DFT results

SnGeSeTe in P4mm; PET-OMat-S (machine-learned potential) (remark: without LO-TO splitting); highest Γ-point phonon frequency: 172 1/cm
YSc2InN4 in I4/mmm, under uniaxial strain of +1.5% in the [100] direction; DFT (PBEsol) (remark: without LO-TO splitting); highest Γ-point phonon frequency: 546 1/cm
SnAsBr in P3m1; r2SCAN+rVV10 (remark: without LO-TO splitting); highest Γ-point phonon frequency: 216 1/cm
hexagonal close-packed aluminum; RPBE (remark: without LO-TO splitting); highest Γ-point phonon frequency: 294 1/cm
SiGe in Pmma, (100) biaxial strain, ε = -1.2%; Tersoff (force field) (remark: without LO-TO splitting); highest Γ-point phonon frequency: 519 1/cm [measured: Si0.5Ge0.5 (diamond-type random alloy, Fd-3m): highest zone-centre phonon = 490 cm⁻¹ (film, 300 K, Raman scattering)]
B2 PtAl; DFT (PBEsol) (remark: without LO-TO splitting); highest Γ-point phonon frequency: 226 1/cm
cubic aluminum phosphide, applied [110]–[001] shear of +2.25%; DFT (LDA) (remark: without LO-TO splitting); highest Γ-point phonon frequency: 443 1/cm [measured: unstrained AlP (F-43m): zone-centre TO phonon = 54.6 meV (300 K)]
TaNbC2 in R-3m, under uniaxial strain of +1.5% in the [0001] direction; MACE-MPA-0 (machine-learned potential) (remark: without LO-TO splitting); highest Γ-point phonon frequency: 662 1/cm